Calculations on L21-AlNi<sub>2</sub>Ti with PBEsol yield an electronic DOS in a window of about ±0.2 eV centered on the Fermi energy of 0.852 states/eV per atom, a mean Fermi velocity ⟨v<sub>F</sub>⟩ of 3.073 10⁵ m/s, a Hill-averaged shear modulus G<sub>H</sub> of 71.78 GPa, an aggregate Young's modulus Y (VRH) of 190.1 GPa, a C<sub>11</sub> of 234.0 GPa and a C<sub>12</sub> of 153.0 GPa. Measurements on AlNi2Ti (phase not stated) find a Young's modulus of 262.3 GPa (reaction phase in brazed joint, nanoindentation). Calculations on alpha-cristobalite SiO<sub>2</sub> (uniaxially strained by -0.5% along [001]) with PBE (remark: without LO-TO splitting) yield an ω<sub>max</sub>(Γ) of 1171 cm-1. Experiment gives unstrained SiO2 (P41212) a highest zone-centre phonon of 1196 cm⁻¹ (powder, infrared spectroscopy). Calculations on NiZrSi<sub>2</sub> in P4mm, no. 99 with PET-OMat-S (machine-learned potential) yield a Hill-averaged shear modulus G<sub>H</sub> of 57.96 GPa, an aggregate Young's modulus Y (VRH) of 148.9 GPa and a highest zone-center phonon frequency of the computed cell of 338.4 cm-1. With PBEsol, we obtain for WSe<sub>3</sub> in P4/ncc, no. 130 an enthalpy of formation of -0.05 eV atom⁻¹.